Computed values

Within MACE-MPA-0+D3(BJ) (machine-learned potential), a two-dimensional crystal of W₂S₃Se (Cm) (layer count 2) is found to have a cleavage energy Ecl of 0.5 J/m2. Within DFT-PBE, the (0001) face of Cu₉Au₂Pt (P-3m1) (19.2 Å thick) is found to have a work function φ of 4.8 eV. A neutral nitrogen vacancy defect in epsilon-TaN (P-62m) (36-atom supercell) was studied in DFT-PBE, where its average nearest-neighbor outward relaxation at the defect site equals -0.022 Å and its maximum host-atom displacement equals 0.109 Å. rock-salt AgBr (Fm-3m) was studied in PET-OMAD-S (machine-learned potential), where its GH equals 9.37 GPa, its E_VRH equals 26.48 GPa, its stiffness matrix element C11 equals 74.31 GPa, its stiffness matrix element C12 equals 38.92 GPa, its stiffness matrix element C44 equals 5.94 GPa and its VRH Poisson's ratio equals 0.413. When it is measured, the shear modulus is 8.7 GPa (isotropic-solid value), the Young's modulus is 24.7 GPa, the C11 is 56.1 GPa (300 K), the C12 is 33 GPa (single crystal, 293 K, ultrasonic), the C44 is 7.24 GPa (NaCl type, single crystal, 300 K, adiabatic) and the Poisson's ratio is 0.399 (rock salt, single crystal, 300 K, Hill average of measured single-crystal constants, ultrasonic pulse). A thin (0001)-oriented layer of Ag (film thickness ~7 Å) was studied in PBEsol+D3(BJ) (remark: doubtful), where its density of electronic states g(E) within roughly 0.2 eV on either side of the Fermi level equals 0.313 states/eV per atom. Within PET-OMat-S (machine-learned potential), CoCu2 (P-3m1) is found to have an E_form of 0.1 eV per atom. Within DFT-PBE, K₂Rb₃CsBr₆ (Cmmm) is found to have a GH of 6.12 GPa, an E_VRH of 16.00 GPa, a highest zone-center phonon frequency of the computed cell of 104.9 cm-1, a ΔE_mix vs. P4/mmm CsRbBr₂ and P4/mmm RbKBr₂ of 6.493 meV atom⁻¹, a VRH Poisson's ratio of 0.308 and an isotropic aggregate VP of 2.488 km s⁻¹. The (010) face of α-PdBi₂ (6.4 Å thick) was studied in SevenNet-l3i5 (machine-learned potential), where its surface energy equals 0.4 J/m2. Within DFT-PBEsol, AlGa₃Sc₂N₆ (P3m1) is found to have an ε∞ (isotropic average) of 8.588 and a mean long-wavelength refractive index of 2.931. A two-dimensional crystal of Ga₂SeS (Cm) (thickness 1 layer) was studied in PBE+D3, where its EA equals 3.8 eV. Within DFT-r2SCAN, a neutral oxygen vacancy defect (next to 2 Ru) in MoRuK₂O₆ (P4/mmm) (30-site supercell, all Δμ = 0 relative to the elemental phases) is found to have an E_form of 3.4 eV. An aluminum substitutional on zinc in CsCl-type ZnLa (Pm-3m) (substitution level 1/16) was studied in DFT-r2SCAN, where its lattice parameter a equals 3.755 Å, its average distance from the impurity site to the 8 nearest atoms equals 3.264 Å and its relative change in volume per atom equals 0.215 %. Within WC, the (11-20) surface of ScAlN2 (R-3m) (6.1 Å film) is found to have a computed energy band gap of 1.2 eV. TiTaSi₂ (Pmmm) was studied in DFT-r2SCAN, where its density of electronic states g(E) within roughly 0.4 eV on either side of the Fermi level equals 0.497 states/eV per atom. Within DFT-PBEsol, the (100) face of C54-TiSi₂ (6.0 Å thick) is found to have a work function φ of 4.0 eV. Measurements on TiSi2 (Fddd) find a work function of 4 eV. Sn₂Ge₂Te₃Se (Pm) was studied in rev-vdW-DF2, where its E_form equals -0.2 eV per atom. Within DFT-PBE, the (11-20) face of Li₂FCl (P3m1) (10.7 Å thick) is found to have an EA of 1.8 eV. Within DFT-PBE, the (010) face of cotunnite-type CaH₂ (8.9 Å thick) is found to have an EA of 1.2 eV. MoSnS₄ (Pmmn) was studied in PBE+D3(BJ), where its E_form equals -0.4 eV per atom. GeSi2C2Sn (P3m1) was studied in PW91, where its density of electronic states g(E) within roughly 0.4 eV on either side of the Fermi level equals 0.102 states/eV per atom. Within DFT-PBEsol, a neutral Te vacancy (site 4 of 5) in MgZn4Te5 (Cm) (30-atom cell, from the pure elements) is found to have an E_form of 3.0 eV. The (10-10) face of Ti₂CN (R-3m) (5.2 Å thick) was studied in DFT (LDA), where its density of electronic states g(E) within roughly 0.2 eV on either side of the Fermi level equals 0.644 states/eV per atom. The (100) face of Ni₂YSi₂ (I4/mmm) (5.9 Å thick) was studied in DFT-PBEsol, where its work function φ equals 4.2 eV. ZnBeHgCdS₄ (Cm) was studied in DFT (LDA), where its hole effective mass (harmonic mean over directions) equals 0.311 m_0. Li₃NaH₄ (Pm-3m) was studied in GW (G0W0@PBE), where its computed energy band gap equals 5.2 eV. Within DFT-PBEsol, the (10-10) face of wurtzite SnC (P6₃mc) (hydrogen-terminated film, 15.4 Å thick) is found to have a surface energy referenced to the bulk and molecular H₂ of -0.163 J/m2. Within PBE+D3(BJ), a two-dimensional crystal of InYCl₂ (R3m) (layer count 3) is found to have a computed energy band gap of 0.0 eV. Within PBE+D3(BJ), AlGa₃As₄ (Cm) is found to have a computed minimum direct band gap of 0.365 eV. Experiment gives Ga0.75Al0.25As (alloy, F-43m) a band gap of 1.81 eV (film, 300 K, direct, reflectivity). Cs₂ClBr (P4/mmm) was studied in DFT-PBEsol, where its computed max. energy gap near EF equals 4.662 eV and its computed energy gap between occupied and unoccupied states equals 4.662 eV. Within AM05, a two-dimensional crystal of BiGa₂SbTe₆ (remark: doubtful) is found to have an EA of 4.3 eV. A neutral Y-on-Ag antisite in AgY (Pm-3m) (32-atom cell) was studied in DFT-PBEsol, where its density of electronic states g(E) within roughly 0.4 eV on either side of the Fermi level equals 0.972 states/eV per atom. Within RPBE, the (010) face of GeSi₃ (P2₁/m) (hydrogen-terminated film, 7.8 Å thick) is found to have an EA of 3.1 eV.